Na1 Se2 Y1 in C2/m, #12 / HSE06 / theoretical smallest direct band-gap energy Eg,dir: 1.90 eV
Br1 F2 Na1 in C2/m, #12 / HSE06 / theoretical smallest direct band-gap energy Eg,dir: 3.60 eV
F4 Fe1 Li2 in P1̄, #2 / r2SCAN / theoretical smallest direct band-gap energy Eg,dir: 1.20 eV
Hf3 K2 O9 Zr1 in C2/m, #12 / r2SCAN / theoretical smallest direct band-gap energy Eg,dir: 4.36 eV
La2 S5 Zr1 in Pbam, #55 / HSE06 / theoretical smallest direct band-gap energy Eg,dir: 0.93 eV
(C2H8N)2(Br2)Br2 in Pmna / r²SCAN+D4 / theoretical smallest direct band-gap energy Eg,dir: 2.50 eV
Ba2 Ge1 P2 in P2₁/c, #14 / HSE06 / theoretical smallest direct band-gap energy Eg,dir: 1.18 eV
Na2Li3B5O10 in P21/c / HSE06 / theoretical smallest direct band-gap energy Eg,dir: 7.09 eV
B1 Se1 in R3̄m, #166 / HSE06 / theoretical smallest direct band-gap energy Eg,dir: 3.94 eV
KAlSiS4 in I222 / HSE06 / theoretical smallest direct band-gap energy Eg,dir: 4.68 eV
I5 Nb1 in P1̄, #2 / HSE06 / theoretical smallest direct band-gap energy Eg,dir: 1.41 eV
Br1 H4 P1 in P4/nmm, #129 / r²SCAN+D4 / theoretical smallest direct band-gap energy Eg,dir: 4.73 eV
Br6 Tl2 Zr1 in Fm3̄m, #225 / HSEsol / theoretical smallest direct band-gap energy Eg,dir: 3.57 eV / theoretical band gap with SOC: 3.43 eV / calculated density: 5.73 g/cm³ / signed distance to the hull of all other phases (positive above): 21 meV/atom
Br1 Cl1 Hg1 in Pnma, #62 / HSE06 / theoretical smallest direct band-gap energy Eg,dir: 3.49 eV
I2 Pd1 Rh1 Se2 in C2/m, #12 / HSE06 / theoretical smallest direct band-gap energy Eg,dir: 0.88 eV
Bi1 I1 S1 in I4₁md, #109 / HSE06 / theoretical smallest direct band-gap energy Eg,dir: 2.70 eV [experiment: Bi1 I1 S1 (Pnma): smallest direct gap 1.63 eV (room-temperature photoluminescence peak)]
Al1 Lu1 O3 in R3c, #161 / r2SCAN / theoretical smallest direct band-gap energy Eg,dir: 6.07 eV
BaSiS3 in P212121 / HSE06 / theoretical smallest direct band-gap energy Eg,dir: 4.35 eV
S4 Sn1 in P1̄, #2 / r²SCAN+rVV10 / theoretical smallest direct band-gap energy Eg,dir: 1.02 eV
B2 F1 K1 O3 in P3̄, #147 / r2SCAN / theoretical smallest direct band-gap energy Eg,dir: 6.37 eV
CsLi3Cd2Se4 in I-4m2 / HSE06 / theoretical smallest direct band-gap energy Eg,dir: 2.66 eV
TlPb3PrTe5 in R3m / r2SCAN (remark: 4f levels left out) / theoretical smallest direct band-gap energy Eg,dir: 0.96 eV
LiInGe2P4 in I-4 / HSE06 / theoretical smallest direct band-gap energy Eg,dir: 2.02 eV
As1 Ba3 I3 in I4₁32, #214 / r²SCAN+rVV10 / theoretical smallest direct band-gap energy Eg,dir: 1.73 eV